Computed values

## F<sub>5</sub>FeKRb<sub>2</sub> (P4/mbm)
DFT (r2SCAN) results
maximum atom-resolved spin moment: 3.700 μ_B

## O<sub>4</sub>PV (Cmmm), biaxially strained by +2.4% in the (001) plane
DFT (r2SCAN) results
maximum atom-resolved spin moment: 1.292 μ_B
measured: O4PV (Cmcm): ordered moment 0.8 μB (for V, at 2 K, by neutron diffraction, on a powder)

## Ca<sub>2</sub>Na<sub>2</sub>O<sub>10</sub>V<sub>3</sub> (I4/mmm)
DFT (r2SCAN) results
maximum atom-resolved spin moment: 0.250 μ_B

## GdPt2P2 (P4/nmm)
PBE+U results
maximum atom-resolved spin moment: 6.900 μ_B